r2SCAN meta-GGA gives a (10-10)-oriented Be2Ru surface (space group P63/mmc, no. 194) (3.7 Å thick) a surface energy σ of 3.08 J m-2. DFT (PBEsol) gives a (110)-oriented Mg2NiAg surface (space group Fm-3m, no. 225) (4.5 Å thick) a work function of 3.62 eV. HSE06+D3(BJ) predicts that the point defect Te(Hg)^{×} (4-fold site) in Hg2TeBr3 (space group P21/c, no. 14) (24-site supercell) has a calculated maximum gap around the Fermi energy of 1.845 eV and a calculated highest occupied to lowest unoccupied eigenvalue gap of 1.845 eV. Experiment gives undoped Hg2TeBr3 (P21/c) a band gap of 2.03 eV (optical absorption edge). WC gives the point defect Vac(Cd)^{×} (site 2 of 8) in ordered CdSe0.625Te0.375 (space group P3m1, no. 156) (supercell size: 48 atoms, reference: pure elements) (remark: doubtful: it includes the strain energy of another functional's geometry) a formation enthalpy of 2.02 eV. DFT (PBEsol) gives a (10-10)-oriented BaTaSe3 surface (space group P63/mmc, no. 194) (6.1 Å thick) a surface energy σ of 0.26 J m-2. r²SCAN+SOC gives CsHSe (space group P21/m, no. 11) a calculated Eg^dir of 3.055 eV. HSE06 hybrid DFT predicts that a (110)-oriented TiAg2Al surface (space group P4/mmm, no. 123) (6.3 Å thick) has a work function of 4.13 eV. r²SCAN+SOC predicts that the (100) surface of Ru2Rh3Pt4 (space group C2/m) (10.9 Å film) has a work function of 5.06 eV. HSE06 hybrid DFT gives Sr3Ag8In3 (space group C2/m, no. 12) a N(E) within ~0.4 eV of EF of 0.396 states/eV per atom. r2SCAN meta-GGA predicts that Hf5NbFe4 (space group P4/mmm, no. 123) has a N(E) within ~0.2 eV of EF of 0.380 states/eV per atom. HSE06 hybrid DFT gives the point defect Pb(Al) in 2H-copper aluminum dioxide (12.5% Pb doping) a calculated highest occupied to lowest unoccupied eigenvalue gap of 0.000 eV. r2SCAN meta-GGA predicts that Ta4NbMo (space group P4/mmm, no. 123) has a calculated band gap Eg of 0.00 eV. mBEEF predicts that Rh2NiAl (space group P4/mmm, no. 123) has a N(E) within ~0.4 eV of EF of 0.854 states/eV per atom. r²SCAN+rVV10 gives a (0001)-oriented Sc4Ir2Rh surface (space group R-3m, no. 166) (14.6 Å thick) a N(E) within ~0.2 eV of EF of 0.553 states/eV per atom. PET-OMAD-S (machine-learned potential) predicts that the (110) surface of ScZr2Co (space group Pnma) (7.6 Å film) has a surface energy σ of 1.65 J m-2. HSE06 hybrid DFT gives a (001)-oriented SrMg2Pt surface (space group Cmcm, no. 63) (16.2 Å thick) a N(E) within ~0.2 eV of EF of 0.457 states/eV per atom.